Simulation summary

CuP2 [P21/c], on the r2SCAN structure by TASK -> calculated smallest direct gap 1.21 eV
BaPdI₄O₁₂ [P1] by revPBE+D3 -> calculated smallest direct gap 1.99 eV; vs experiment: band gap 1.97 eV (UV-vis diffuse reflectance)
Cs2SnP2Se6 [P21/c], on the r2SCAN+rVV10 structure by G0W0@r2SCAN, plus r2SCAN's shift by spin-orbit coupling -> calculated smallest direct gap 3.28 eV; vs experiment: band gap 2.06 eV (monoclinic)
MnLuO₃ [P6₃cm] by optB86b-vdW -> calculated smallest direct gap 0.58 eV; vs experiment: MnLuO3 (P63cm): smallest direct gap 1.5 eV (film, direct Tauc plot)
monoclinic Mo₃Al₂O₁₂ by r2SCAN -> calculated smallest direct gap 4.27 eV
xenotime YPO4 [I41/amd], on the r2SCAN structure by an optimally tuned hybrid with spin-orbit coupling -> calculated smallest direct gap 9.64 eV; vs experiment: optical gap 8.55 eV (powder, 7 K, exciton peak in VUV luminescence excitation spectrum)
In(OH)3 [R-3], on the r2SCAN structure by DD-RSH-CAM with spin-orbit coupling -> calculated smallest direct gap 6.88 eV; vs experiment: In(OH)3 (cubic, Im-3): band gap 4.99 eV (powder, UV-vis diffuse reflectance)
zircon-type LuPO₄ by RPBE -> calculated smallest direct gap 5.74 eV; vs experiment: band gap 8.3 eV
NaInTe₂O₆ [Pbca] by HSEsol -> calculated smallest direct gap 4.34 eV
spinel Ge₃N₄, single point on the r2SCAN geometry by G0W0@HSE06 -> calculated smallest direct gap 3.94 eV
β-AgI [P63mc] by optB88-vdW -> calculated smallest direct gap 1.23 eV; vs experiment: band gap 2.8 eV
SbTeI [C2/m], geometry optimized at the r²SCAN+rVV10 level by QSGW with the vertex -> calculated smallest direct gap 1.84 eV